Within PBEsol, CsPbBr2Cl (Pnma) is found to have a formation energy per atom of -1.38 eV atom⁻¹.
rhombohedral CaCO<sub>3</sub> (R32) was studied in optB86b-vdW, where its volume equals 12.4 Å³/atom. As measured, CaCO3 (R-3c) has a volume of 12.27 Å³/atom (diffraction).
LaAlTiO5 (C2/m) was studied in r²SCAN, where its calculated energy gap equals 2.31 eV.
Within rev-vdW-DF2, cubic Cs<sub>2</sub>SeBr<sub>6</sub> (Fm-3m) is found to have a density ρ of 4.46 g cm⁻³ and an energy relative to competing phases of -93 meV per atom.
Within HSE06, stannite InZn<sub>2</sub>CuS<sub>4</sub> is found to have a calculated energy gap of 2.05 eV.
monoclinic Hg<sub>13</sub>Mn<sub>2</sub>Li<sub>2</sub>O<sub>3</sub> (P2/m) was studied in r²SCAN, where its density ρ equals 10.99 g cm⁻³, its E<sub>coh</sub> per atom equals 1.86 eV atom⁻¹ and its total density of states (TDOS) at E<sub>F</sub> equals 0.27 per eV per atom.
Within r²SCAN, rhombohedral CoFe<sub>3</sub>MgY (R3m) is found to have a volume of 15.2 Å³/atom.
rhombohedral RhTe<sub>6</sub>Br<sub>3</sub> (R-3) was studied in PBE, where its density ρ equals 5.35 g cm⁻³, its energy relative to competing phases equals 33 meV per atom and its E<sub>coh</sub> per atom equals 2.73 eV atom⁻¹.